Simulation summary

With SevenNet-l3i5 (machine-learned potential), we obtain for ZrSnO4 (space group C2/c) a volume per atom of 11.9 A^3/atom.
Calculations on t-lanthanum vanadate with r2SCAN+D3(BJ) yield a volume per atom of 15.1 A^3/atom. Measurements on LaVO4 (P21/c) find a volume of 13.90 Å³/atom (293 K, diffraction).